DFT results

- WRu2Cu (P4/mmm): PBEsol formation energy per atom 0.23 eV per atom
- Mg3Zn3S5Se (P3m1): LDA (remark: doubtful: it includes the strain energy of another functional's geometry) formation energy per atom -1.15 eV per atom
- WMoRu (P4/nmm): SevenNet-l3i5 (machine-learned potential) formation energy per atom 0.06 eV per atom
- MnRuP4 (P2/m): r2SCAN+rVV10 (remark: doubtful: it includes the strain energy of another functional's geometry) formation energy per atom -0.55 eV per atom
- ScAgCuAl (F-43m): PET-MAD-S 1.6 (machine-learned potential) formation energy per atom -0.34 eV per atom
- Ag2ZnSnS4 (I-4): r2SCAN formation energy per atom -0.52 eV per atom
- Ta2Ru3VN6 (P-6m2): optPBE-vdW formation energy per atom -0.09 eV per atom
- InGa7P8 (R3m): PET-OMat-S+D3(BJ) (machine-learned potential) formation energy per atom -0.36 eV per atom
- Tl2MnCl5Br (I4mm): r2SCAN+rVV10 formation energy per atom -1.28 eV per atom
- K2LuInO4 (P2/m): optB88-vdW formation energy per atom -2.57 eV per atom
- Ti2IrRh (Fm-3m): HSE06 (remark: doubtful: it includes the strain energy of another functional's geometry) formation energy per atom -0.91 eV per atom
- NiGe (P213): rMS-RPBEl formation energy per atom -0.23 eV per atom
- WMn2 (Fd-3m): r2SCAN+rVV10 formation energy per atom 0.22 eV per atom
- MgIn2Se4 (I422): WC formation energy per atom -0.53 eV per atom
- BaAlSiN3 (P2_1): PET-MAD-S 1.6 (machine-learned potential) formation energy per atom -1.43 eV per atom
- Ca2SiSe5 (Cm): r2SCAN formation energy per atom -1.21 eV per atom
- Co5Al3 (Im-3m): r2SCAN formation energy per atom -0.40 eV per atom
- Ti4GaSn (P-6m2): HSE06 formation energy per atom -0.40 eV per atom
- Sc3Pd2Ni (P4/mmm): LDA formation energy per atom -0.78 eV per atom
- Ni2As (P4/nmm): r2SCAN formation energy per atom -0.21 eV per atom
- NaSr4B3N6 (Im-3m): LAK formation energy per atom -1.29 eV per atom
- KLuSe2 (P-3m1): PET-OMAD-S (machine-learned potential) formation energy per atom -1.55 eV per atom
- 6H-ZnS: PBEsol+D3 formation energy per atom -0.80 eV per atom [measured: ZnS (zinc blende, F-43m): formation enthalpy -203 kJ/mol (298 K)]
- AgCuIn2Se2Te2 (C2): PBEsol formation energy per atom -0.29 eV per atom
- Ti4ZrV3C4 (R3m): AM05 (remark: doubtful: it includes the strain energy of another functional's geometry) formation energy per atom -0.54 eV per atom
- Rb2MgCl4 (I4/mmm): PET-MAD-S 1.6 (machine-learned potential) formation energy per atom -2.26 eV per atom
- LaGa2 (P6/mmm): PET-OMat-S (machine-learned potential) formation energy per atom -0.70 eV per atom [measured: formation enthalpy -208 kJ/mol (give or take 0.025, by direct synthesis calorimetry)]
- BiCrO3 (R-3c): WC (remark: not the ground state) formation energy per atom -1.64 eV per atom
- TiMo3N4 (P-6m2): r2SCAN formation energy per atom -0.81 eV per atom
- CdIn4As4S (R3m): PET-OMAD-S (machine-learned potential) formation energy per atom -0.27 eV per atom
- Pt3Au (P-6m2): LDA formation energy per atom 0.07 eV per atom
- Sc4InSnC2 (P-6m2): r2SCAN-L formation energy per atom -0.73 eV per atom